{"formula": "F4SrZn", "sg": "No. 88", "case": "ion: Mn2+, site: Sr", "xc": "a hybrid's calculation of manganese's light (HSE06 ΔSCF on r2SCAN+U's structure, scaled to measurement)", "photon energy of Mn(II) emission [eV]": 2.52}
{"formula": "CsNb3O8", "sg": "No. 11", "xc": "hybrid DFT (HSE06)", "net magnetic moment μ [μB/atom]": 0.00}
{"formula": "As32BCd7Mg8MoSn15", "sg": "No. 1", "case": "anion: As", "xc": "r2SCAN+rVV10", "ΔE_hydrolysis (to AsH3) [eV per H₂O]": -1.63}
{"formula": "(3 1 0) Ba3PbSe4 surface", "sg": "No. 221", "xc": "r2SCAN+rVV10", "surface energy [J m⁻²]": 0.51}
{"formula": "(1 0 2) BaIrSr surface", "sg": "No. 11", "xc": "r2SCAN+rVV10", "surface energy [J m⁻²]": 0.41}
{"formula": "ordered CuAlTe1.5Se0.5", "sg": "No. 5", "xc": "derived from a search for surface states (r2SCAN)", "remark": "may differ on a face or cut of like energy", "semilocal E_g(surface)/E_g(bulk) [%]": 100}
{"formula": "manganese silicon nitride (MnSiN2)", "sg": "No. 33", "case": "(1 0 0)-oriented surface, slab: large", "xc": "the study of adsorption in HSE06 (starting from r2SCAN's structures)", "ΔE_H* (HSE06) [eV]": -0.61}
{"formula": "γ-CuBr", "sg": "F-43m", "xc": "DFT (r2SCAN)", "heat of formation [eV atom⁻¹]": -0.34, "lab value": "formation enthalpy = -105 kJ/mol (cubic)"}
{"formula": "Ba4Sn2O", "sg": "P21/m", "xc": "r2SCAN+rVV10", "theoretical density [g cm⁻³]": 4.97, "energy above the convex hull of competing phases [meV per atom]": 110, "cohesive energy [eV atom⁻¹]": 4.00, "DOS at the Fermi level [per eV per atom]": 0.15}
{"formula": "Cd2CoO6Te", "sg": "No. 14", "xc": "DFT (r2SCAN)", "heat of formation [eV atom⁻¹]": -1.25}
{"formula": "Cu2PdRhSb4Sn8", "sg": "No. 139", "xc": "DFT (r2SCAN)", "net magnetic moment μ [μB/atom]": 0.00}
{"formula": "(01-15) Al6NiO12Ti surface", "sg": "No. 161", "xc": "DFT (r2SCAN)", "remark": "may be polar", "surface energy [J m⁻²]": 1.89}
{"formula": "Nb4PtZn2", "sg": "Cmmm", "case": "(100) surface", "xc": "DFT (r2SCAN)", "workfunction [eV]": 4.58}
{"formula": "CuF3", "sg": "R-3c", "xc": "hybrid DFT (HSE06)", "calculated direct gap E_g^dir [eV]": 3.83}
{"formula": "KMnS2", "sg": "No. 15", "xc": "DFT (r2SCAN)", "heat of formation [eV atom⁻¹]": -1.14}
{"formula": "H2Na4P4Ru", "sg": "No. 128", "xc": "DFT (r2SCAN)", "heat of formation [eV atom⁻¹]": -0.29}
{"formula": "As9S7Y8", "sg": "No. 6", "xc": "DFT (r2SCAN)", "average volume per atom [Å³ per atom]": 21.1}
{"formula": "N16O9WZr15", "sg": "No. 1", "xc": "DFT (r2SCAN)", "modulus of elasticity in shear [GPa]": 100, "E-modulus [GPa]": 258}
{"formula": "Ca6Bi2S3", "sg": "C2/m", "xc": "r2SCAN+rVV10", "average volume per atom [Å³ per atom]": 30.0}
{"formula": "Ge4Hf3Pt4Sc", "sg": "No. 215", "xc": "DFT (LDA)", "theoretical density [g cm⁻³]": 12.28, "energy above the convex hull of competing phases [meV per atom]": 41, "DOS at the Fermi level [per eV per atom]": 0.49}
{"formula": "Al3Co2Os", "sg": "No. 164", "xc": "r2SCAN, from the Fermi surface", "mean intraband plasma frequency [eV]": 4.28}
{"formula": "CrO8Ti3", "sg": "No. 47", "xc": "DFT (r2SCAN)", "theoretical density [g cm⁻³]": 4.39, "energy above the convex hull of competing phases [meV per atom]": 43, "cohesive energy [eV atom⁻¹]": 6.34, "DOS at the Fermi level [per eV per atom]": 0.14}
{"formula": "zinc-blende cadmium sulfide", "sg": "No. 216", "xc": "DFT (r2SCAN)", "theoretical density [g cm⁻³]": 4.72, "energy above the convex hull of competing phases [meV per atom]": -414, "cohesive energy [eV atom⁻¹]": 2.82, "lab value": "density = 4.82 g/cm³ (cubic); CdS (P63mc): cohesive energy = 132 kcal/mol"}
{"formula": "Bi25O40V", "sg": "No. 5", "xc": "derived from the study of a defect (r2SCAN, against HSE06's band edges), and from the study of self-trapping (r2SCAN, with the carrier's self-interaction removed)", "reaction energy for replacement of a hole by a proton [eV]": -0.93}